Computed values

DFT (PBE) run on WZr₂HfC₄ (space group Cm, no. 8), uniaxial strain ε = -0.5% along [001] finished: calculated band gap = 0.00 eV
PW91 run on ordered ZnSe₀.₅Te₀.₅ (space group P3m1, no. 156) finished: electron effective mass = 0.08 m_e
SevenNet-l3i5 (machine-learned potential) run on Zn₂Si₂C₃ (space group R3m, no. 160) finished: elastic constant C11 = 253.3 GPa, elastic constant C12 = 173.5 GPa, elastic constant C13 = 117.3 GPa, elastic constant C33 = 195.2 GPa, elastic constant C44 = -85.73 GPa
DFT (PBEsol) run on CuNiRu₂ (space group R-3m, no. 166) finished: resistivity times mean free path, ρλ (in the basal plane) = 4.620 10⁻¹⁶ Ω m², resistivity times mean free path, ρλ (along c) = 7.911 10⁻¹⁶ Ω m²
DFT (PBEsol) run on HfBa₂O₄ (space group I4/mmm, no. 139) finished: mean distance to the nearest neighbour = 2.235 Å, lattice constant c = 13.38 Å
DFT (PBE) run on GeSi9 (space group R3m) finished: formation energy = 0.01 eV/atom
DFT (PBEsol) run on SnPbTe₂ (space group P4/mmm, no. 123), uniaxial strain ε = +1.6% along [001] finished: energy relative to the unstrained cell = 3.086 meV/atom, uniaxial stress, positive in tension = 1.870 GPa
r2SCAN+D3(BJ) run on ordered AlTe₀.₅Se₀.₅, atomically thin sheet (remark: doubtful) finished: electron affinity = 3.63 eV
DFT-LDA run on Sn₃TiS₄Te₄ (space group C2/m, no. 12) (remark: doubtful: it includes the strain energy of another functional's geometry) finished: formation energy = -0.46 eV/atom
DFT (PBE) run on wurtzite GaN finished: calculated smallest direct gap = 1.710 eV [experimental value: band gap 3.36 eV (hexagonal, 300 K)]
r2SCAN meta-GGA run on InGa3Se4 (space group P3m1), -1.5% biaxial strain in the (0001) plane (remark: doubtful) finished: electron effective mass = 0.13 m_e
PET-OMat-S (machine-learned potential) run on In₂CuLiSe₄ (space group I-4, no. 82), -1% (001) biaxial strain finished: energy relative to the unstrained cell = 0.765 meV/atom, mean in-plane stress, positive in tension = -0.476 GPa
DFT (PBE) run on Li2TaNbO6 (space group R3), +2.4% biaxial strain in the (0001) plane finished: energy relative to the unstrained cell = 7.875 meV/atom, mean in-plane stress, positive in tension = 4.736 GPa
MACE-MPA-0 (machine-learned potential) run on hexagonal WSi₂ (space group P6₂22, no. 180) finished: formation energy = -0.29 eV/atom [experimental value: WSi2 (C11 tetragonal, I4/mmm): formation enthalpy -22 kcal/mol]
GFN1-xTB (tight binding) run on ordered Sn₀.₁Ge₀.₉ (space group Imm2, no. 44) finished: density of states within about 0.2 eV of the Fermi level = 0.027 states/eV per atom, shear modulus (Hill average) = 31.44 GPa, Young's modulus (Hill average) = 81.90 GPa
PBE+D3(BJ) run on NbTi2MoS8 (space group P-6m2), -1.6% uniaxial strain along [11-20] finished: density of states within about 0.4 eV of the Fermi level = 0.395 states/eV per atom, energy relative to the unstrained cell = 2.518 meV/atom, uniaxial stress, positive in tension = -2.680 GPa
GLLB-SC run on Mg2ZnO3 (space group I4/mmm), -1.6% biaxial strain in the (001) plane finished: hole mass (harmonic mean over directions) = 0.881 m_e
HSE06 hybrid DFT run on Cu₃CsO₂ (space group P-3m1, no. 164) finished: calculated band gap = 2.84 eV
SCAN run on Mo₄WAs₄P (space group Cm, no. 8), +1.6% (001) biaxial strain finished: density of states within about 0.2 eV of the Fermi level = 0.391 states/eV per atom
r2SCAN+D3(BJ) run on 1T-SnSSe finished: electron effective mass = 0.38 m_e
MACE-MPA-0 (machine-learned potential) run on CdAg₃ (space group P6₃/mmc, no. 194), uniaxial strain ε = -0.75% along [0001] finished: volume = 18.7 Å³/atom
DFT (PBE) run on CoFe₆Mn (space group P4/mmm, no. 123), P4/mmm-ordered, unlike-pair fraction 0% finished: density of states within about 0.4 eV of the Fermi level = 0.937 states/eV per atom, spin polarisation near the Fermi level = 23.84 %, largest spin moment on one atom = 2.340 μB
DFT (PBEsol) run on SnSiO4 (space group Cc) finished: electron effective mass = 0.72 m_e
DFT (PBE) run on wurtzite InN (space group P63mc) finished: bulk modulus = 121 GPa [experimental value: bulk modulus 126 GPa (powder)]